At the DFT-PBEsol level, tetragonal BaZn4Si3 in P4/mmm shows an incompressibility of 75 GPa. At the DFT-HSE06 level, Sc2ZrTe4 in Cmmm shows an E_form of -1.3 eV per atom. At the TM level, cubic VGe in P213 shows an E_form of -0.4 eV per atom. According to HSEsol, tetragonal SrNiZnAl2 in I4mm has an average DOS within approximately ±0.2 eV of the Fermi level of 0.469 states/eV per atom, a shear modulus (VRH average) of 31.67 GPa, an E_VRH of 82.35 GPa, a c11 of 107.1 GPa, a c12 of 34.61 GPa and a c13 of 59.48 GPa. In the lab, unstrained HgTe (F-43m) shows a volume of 34.01 Å³/atom (diffraction). According to optPBE-vdW, tetragonal mercury(II) telluride in P42/mnm ((001) plane strained biaxially by +0.5%) has an average volume per atom of 40 A^3/atom. At the DFT-r2SCAN level, Mo2Cu in I4/mmm shows a room-temperature resistivity of 55 micro-ohm cm. At the vdW-DF-cx level, monoclinic YScAu4 in C2/m shows an average volume per atom of 19 A^3/atom. At the DFT-HSE06 level, triclinic ordered Mg0.5Cd0.5SnPAs in P1 (+1.5% uniaxial deformation along [100]) (remark: without LO-TO splitting) shows an ω_max(Γ) of 351 1/cm. According to DFT (LDA), tetragonal MgAl2GeN4 in I-42m has a mean high-frequency relative permittivity of 4.777, a long-wavelength index of refraction (isotropic average) of 2.186 and an optical birefringence (extraordinary minus ordinary) of 0.048. According to SevenNet-0 (machine-learned potential), BiSb in R3m has an average volume per atom of 34 A^3/atom. At the DFT-HSE06 level, tetragonal ordered TaTiGe0.5Si0.5 in P4mm (+1.5% shear, axes [110] and [001]) shows a calculated energy band gap of 0.0 eV. According to r2SCAN+D3(BJ), cubic hydrogen in Pa-3 (under 2 GPa) (remark: doubtful: two programs disagree under rVV10) has an average volume per atom of 7 A^3/atom. At the MACE-MPA-0 (machine-learned potential) level, cubic Ni2AgSb in Fm-3m (constrained to the Ni2CuSb lattice) (remark: without LO-TO splitting) shows an ω_max(Γ) of 222 1/cm. Experiment gives unstrained BaSi2 (Pnma) a volume of 29.03 Å³/atom (diffraction). According to DFT-r2SCAN, orthorhombic BaSi2 in Pnma (-0.8% biaxial strain in the (010) plane) has an average volume per atom of 29 A^3/atom. At the DFT-HSE06 level, CaYCo2Ge2 in C2/m shows an average DOS within approximately ±0.4 eV of the Fermi level of 0.578 states/eV per atom. According to DFT-PBEsol, cubic Ba2TlNbO6 in Fm-3m has an E_form of -2.5 eV per atom. According to r2SCAN+rVV10, Sc6LiCd2Ga3 in Immm (remark: doubtful: it includes the strain energy of another functional's geometry) has an E_form of -0.5 eV per atom. At the DFT (LDA) level, orthorhombic ordered GaP0.25As0.5Sb0.25 in Amm2 shows an E_form of -0.3 eV per atom. At the PBEsol+SOC level, cubic FeIr7 in Fm-3m (remark: not the ground state) shows a magnetic moment of 0.4 Bohr magnetons per atom. When BaB2HfO6 (R3c) is measured, the volume is 13.00 Å³/atom (295 K, diffraction). At the DFT-r2SCAN level, rhombohedral BaB2HfO6 in R-3 shows an average volume per atom of 13 A^3/atom. At the LDA (VWN) level, trigonal TaWSe3Te in P3m1 shows an average DOS within approximately ±0.2 eV of the Fermi level of 0.568 states/eV per atom. According to PET-OMat-S (machine-learned potential), cubic TaRhSn in F-43m has an E_form of -0.4 eV per atom. At the AM05 level, Cd3Mg2Se2Te3 in R3m shows an E_form of -0.6 eV per atom. At the DFT-r2SCAN level, orthorhombic TaNbCN in Pmn21 shows an average volume per atom of 11 A^3/atom. At the MACE-MPA-0+D3(BJ) (machine-learned potential) level, orthorhombic InGaO3 in Cmc21 (+1.5% uniaxial deformation along [100]) (remark: without LO-TO splitting) shows an ω_max(Γ) of 662 1/cm. According to DFT-r2SCAN, monoclinic Nb2WTaC4 in Cm has an average DOS within approximately ±0.2 eV of the Fermi level of 0.603 states/eV per atom. At the optB86b-vdW level, monoclinic Au4PdIn in C2/m (remark: doubtful: it includes the strain energy of another functional's geometry) shows an E_form of -0.2 eV per atom. At the DFT-HSE06 level, tetragonal Co2HfGa in P4/mmm ((001) plane strained biaxially by -1.5%) shows a lowest optical-branch frequency at the BZ center (negative for an imaginary mode) of 107.3 1/cm. At the PET-OMat-S+D3(BJ) (machine-learned potential) level, monoclinic AsS2 in C2/m shows a lowest optical-branch frequency at the BZ center (negative for an imaginary mode) of -103.7 1/cm. According to DFT-PBEsol, hexagonal Hf6NiAl2 in P-62m has an average volume per atom of 19 A^3/atom. According to rVV10, rhombohedral Mg3AlGaSe6 in R3m (under uniaxial strain of +3% in the [1-100] direction, other dimensions fixed) has an energy relative to the unstrained structure of 4.543 meV/atom and a longitudinal stress in uniaxial tension (+) or compression (−) of 1.874 GPa. At the DFT-PBEsol level, orthorhombic As2Al2N3P in Pmm2 shows an average volume per atom of 14 A^3/atom.